K2Ca(CO3)2 [R-3m] by r2SCAN -> magnetic moment 0.00 μ_B/atom
Na2 O8 S2 [P-1] by r2SCAN (remark: without LO-TO splitting) -> maximum zone-center phonon frequency (no LO-TO splitting) 1300 1/cm
Se2 Y1 [P4/nmm] by r2SCAN+rVV10 -> spectral bandwidth of optical hyperbolicity 1.72 eV, C* (CIE L*C*h) 27, L* colour parameter 62, red–green coordinate a* 18, colour coordinate b* 20, minimum plasma frequency over polarization directions 0.22 eV
Mo1 O4 Tl2 [Fddd] by r2SCAN -> mh* along the heaviest direction 7.63 m_e, splitting between the top two valence bands at the VBM 0.32 eV, minimum CB to CB+1 separation ΔE_min around the CBM 0.15 eV, smallest energy separation to the next band among states near the valence band maximum 0.00 eV
K1 Li1 O1 [P6_3/mmc] by B3LYP -> calculated band-gap energy 4.45 eV
Li1 Sc1 Te2 [R-3m] by HSE06 -> calculated smallest direct band-gap energy Eg,dir 2.07 eV
Zr5Sn3 [P63/mcm] by r2SCAN+rVV10 -> ΔHf -0.67 eV/atom [expt.: formation enthalpy = -569.6 kJ/mol (direct synthesis calorimetry)]
F12 Mg4 Na3 Rb1 [Cmcm] by PBEsol -> εs 9.1
Ir1 Li1 Si4 [I4/mcm], compare: mixture by BEEF-vdW -> E_f (BEEF-vdW) -0.312 eV/atom, formation energy uncertainty from the BEEF-vdW ensemble 0.141 eV/atom, spread in the energy relative to the mixture of competing phases 81 meV per atom, fraction of ensemble samples in which its formation from the competing phases is energetically favourable 34 %
ThPI [Pmmn] by r2SCAN+D4 -> mass density 5.61 g/cm^3, energy relative to competing phases 132 meV per atom
K1 Na5 Te3 [I-4m2] by r2SCAN+rVV10 -> cell volume per atom 33.8 A^3/atom
Ir1 Lu3 [Pnma] by r2SCAN+rVV10 -> ΔHf -0.65 eV/atom
Na2AgAs [Cmcm] by r2SCAN, of the electrons alone, at long wavelengths -> birefringence magnitude 0.952, optical index n 3.107
La2GeCl2 [R-3m], temperature: 300 by r2SCAN+D4 -> vdW-corrected r2SCAN phonon thermal conductivity κph in the direction of best heat conduction at 300 K 7.2 W m⁻¹ K⁻¹, lattice thermal conductivity along the least conductive direction at 300 K (BTE, r2SCAN) 0.70 W m⁻¹ K⁻¹, κL,max/κL,min (r2SCAN+vdW, 300 K) 10.3, lattice contribution to the thermal conductivity at 300 K (directional average, single isotope per element, r2SCAN + BTE) 5.12 W m⁻¹ K⁻¹, average frequency-normalised phonon broadening at 300 K from r2SCAN including dispersion interactions 1.2 %, coherence fraction κC/(κP + κC) at 300 K from r2SCAN BTE calculations 1 %
KBeB3N4 [Pmc21] by r2SCAN -> magnetic moment 0.00 μ_B/atom
CaIrSn2 [Cmcm] by r2SCAN -> average 700–1350 nm optical absorption per particle volume for a small spherical nanoparticle in water 7.2 μm² per μm³, average 400–700 nm optical absorption per particle volume for a small spherical nanoparticle in water 15.4 μm² per μm³
Ba1 Mg2 Sb2 [P-3m1] by r2SCAN+rVV10 -> electron DOS mass 1.27 m_e, effective electron mass mn* in the direction of lowest mass 0.26 m_e, heaviest principal electron mass 1.74 m_e, vertical energy gap from the conduction band edge to the next band up 2.01 eV, m*_DOS,h 0.98 m_e, mh* along the lightest direction 0.42 m_e
As1 I6 Sb1 [R3] by r2SCAN+rVV10 -> ΔHf -0.28 eV/atom
Ir1 Lu2 Pd1 [Fm-3m] by r2SCAN -> ΔHf -1.01 eV/atom
Al1 Ca1 Si1 [I4_1md] by PBEsol -> logarithmically averaged phonon energy ħω_log 7.8 meV, clean-limit London penetration depth 73 nm, ξ_clean 49 nm, superconducting gap variation over the Fermi surface 35 %, product λ⟨ω²⟩ of EPC constant and mean square phonon frequency 254 meV²
CaLu2C6 [I4/mmm] by r2SCAN -> calculated band-gap energy 0.00 eV
I6 Sr1 Tl4 [P4/mnc] by r2SCAN+rVV10 -> mass density 6.45 g/cm^3, energy of cohesion 2.86 eV/atom
H1 Mo2 N1 [R-3m] by PBEsol -> mass density 9.43 g/cm^3, Fermi-level density of states 0.43 per eV per atom
Br3 Y1 [R-3] by r2SCAN+rVV10, under hydrostatic pressure -> bulk modulus from hydrostatic compression 12 GPa
Na1 O2 Sb1 [C2/c] by r2SCAN, averaged at 300 K -> ⟨mh*⟩ 1.30 m_e
As1 Be1 Pd1 [P4/nmm] by r2SCAN -> cell volume per atom 14.1 A^3/atom
Cd3 I2 Te2 [P-4m2] by r2SCAN+rVV10 -> me* 0.18 m_e
Mo1 Sb1 Ta1 [P4/nmm] by r2SCAN -> ΔHf 0.08 eV/atom
Be1 Sb2 [C222_1] by DD-r2SCANH with spin-orbit coupling -> Eg^dir − Eg (DD-r2SCANH) 0.45 eV
Ge2 Tl1 Yb2 [P4/mbm] by PBEsol, Reuss's bound at 300 K -> PBEsol Reuss bulk modulus KR at 300 K 49 GPa
Ba1 Ca1 Pd1 [I4mm] by PBEsol -> ΔHf -0.38 eV/atom
In1 Ir1 Ru1 Ti1 [R-3m] by r2SCAN -> mass density 12.23 g/cm^3, energy of cohesion 5.74 eV/atom, Fermi-level density of states 0.063 per eV per atom